Simulation summary

* SnVS$_2$Se$_2$ (space group P3m1), ε$_{biax}$ = +2% in the (0001) plane: PBE+D3(BJ) calculated VBM–CBM gap 0.00 eV
* baddeleyite-type hafnia, uniaxial [010] strain of -1.5%: PBE largest O–ligand distance in the first coordination shell 2.268 Å, average transverse strain 0.582 %
* InTlAsBr (space group Fmmm): PBE electronic DOS g(E$_F$) 0.205 states/eV per atom
* CoRuSi$_4$ (space group P4/mmm): LAK electronic density of states near the Fermi level (within about 0.2 eV) 0.350 states/eV per atom
* SiGe (space group P3m1), at a pressure of 3 GPa: Tersoff (force field) lowest optical phonon frequency at Γ (imaginary shown as negative) 86.18 cm⁻¹
* Na$_2$K$_2$PBr (space group P4mm): GW (G0W0 from PBE) calculated VBM–CBM gap 0.72 eV
* Cd3Hg3Se2Te4 (space group P3m1): HSE06 calculated E$_g$ (direct) 0.386 eV
* HgCdMg$_4$O$_6$ (space group P2/m): mBJ calculated E$_g$ (direct) 2.741 eV
* Sc$_2$YN$_3$ (space group P$\bar{3}$m1): PBE (remark: doubtful) G$_{Hill}$ 135.6 GPa, Young's modulus (Voigt–Reuss–Hill average) 325.4 GPa, elastic stiffness constant C$_{11}$ 361.7 GPa, elastic stiffness constant C$_{12}$ 93.11 GPa, elastic stiffness constant C$_{13}$ 84.85 GPa, elastic stiffness constant C$_{33}$ 379.3 GPa
* CrGeTe$_3$ (chromium germanium telluride) (space group R$\bar{3}$), with the lattice vectors of CrSiTe$_3$: r²SCANh magnetization M 0.60 Bohr magnetons per atom; vs lab value: CrGeTe3 (R-3): net moment = 0.6 μB/atom (roughly, at 2 K, by SQUID magnetometry, on a single crystal)
* spinel nickel cobaltite (space group Fd$\bar{3}$m): r2SCAN magnetization M 0.29 Bohr magnetons per atom; vs lab value: saturation moment per atom = 0.214 μB (spinel, 0 K)
* CoO (cobalt(II) oxide) (space group I$\bar{4}$m2): PBEsol+U maximum spin magnetic moment on a single atom 2.548 Bohr magnetons; vs lab value: CoO (NaCl type): ordered moment = 3.8 μB (for Co, low temperature, type 2 structure, moment 11.5 deg from [001], neutron diffraction)
* ZrHf$_2$Se$_6$ (space group P$\bar{3}$m1): PBE (remark: doubtful: it includes the strain energy of another functional's geometry) E$_{form}$ -1.33 eV per atom
* RbBr (space group Pm-3m), +2.25% shear strain between [001] and [110]: GW (G0W0 from PBE) calculated VBM–CBM gap 6.89 eV; vs lab value: unstrained RbBr (rocksalt, Fm-3m): band gap = 7.4 eV
* Hf2SSe3 (space group P3m1), -2% biaxial strain in the (0001) plane: PBE+D3(BJ) lowest optical phonon frequency at Γ (imaginary shown as negative) 24.64 cm⁻¹
* ZrHfSi$_2$ (space group Pmc2$_1$): MACE-MPA-0 (machine-learned potential) E$_{form}$ -0.89 eV per atom
* Zn4SSe2Te (space group Amm2): LDA (remark: doubtful) ε(0) 10.7
* wurtzite AlSb (space group P63mc), +1% biaxial strain in the (11-20) plane: WC energy difference ΔE with respect to the unstrained lattice 2.010 meV/atom, average in-plane normal stress (+ tensile, − compressive) 1.072 GPa
* TiSiN2O (space group Cm): PBE calculated E$_g$ (direct) 2.104 eV
* Zr$_2$Pb$_2$Se$_3$Te$_3$ (space group Amm2): MACE-MPA-0 (machine-learned potential) (remark: doubtful: it includes the strain energy of another functional's geometry) E$_{form}$ -0.72 eV per atom
* Sr2Pd2Mg (space group C2/c): MACE-MPA-0 (machine-learned potential) E$_{form}$ -0.60 eV per atom
* Zn$_2$STe (space group P$\bar{4}$m2): PBE direction-averaged hole mass m$_h$ (harmonic mean) 0.229 m_0
* Ti$_2$PbCaO$_6$ (space group P4mm), at a pressure of 2.5 GPa: PBE lowest optical phonon frequency at Γ (imaginary shown as negative) 59.28 cm⁻¹, mean clamped-ion dielectric constant 6.224, n$_∞$ (orientational average) 2.495, optical birefringence (extraordinary minus ordinary) -0.171
* CrN (space group P-6m2): LAK electronic density of states near the Fermi level (within about 0.2 eV) 0.735 states/eV per atom, average band velocity magnitude at E$_F$ 3.226 10⁵ m/s
* Fe$_3$Mn$_2$ (space group Fmmm): optB88-vdW magnetization M 1.55 Bohr magnetons per atom
* W$_7$Ru (space group Im$\bar{3}$m), uniaxial [111] strain of -1.6%: PBEsol lattice parameter a 6.264 Å, volumetric mass density 18.76 g/cc, average distance from each atom to its closest neighbor 2.674 Å, smallest first-neighbour distance of tungsten 2.674 Å, largest W–ligand distance in the first coordination shell 2.725 Å, average transverse strain 0.489 %
* Mo$_3$WSe$_8$ (space group Imm2): r²SCAN+rVV10 (remark: doubtful: it includes the strain energy of another functional's geometry) E$_{form}$ -0.71 eV per atom
* Cd5ZnS6 (space group P3m1), +1% biaxial strain in the (0001) plane: CHGNet 0.3.0 (machine-learned potential) volume per atom 25.4 A^3/atom
* Li$_2$AsCl (space group P$\bar{6}$m2), at a pressure of 6 GPa: PBEsol calculated VBM–CBM gap 0.00 eV
* Al$_5$PAs$_4$ (space group R3m), ε$_{biax}$ = -1% in the (0001) plane: vdW-DF-cx volume per atom 22.5 A^3/atom
* ZnPbS$_2$ (space group P3m1): PET-OMat-S (machine-learned potential) E$_{form}$ -0.53 eV per atom
* SnSi$_2$CGe$_2$ (space group P3m1): LDA volume per atom 17.5 A^3/atom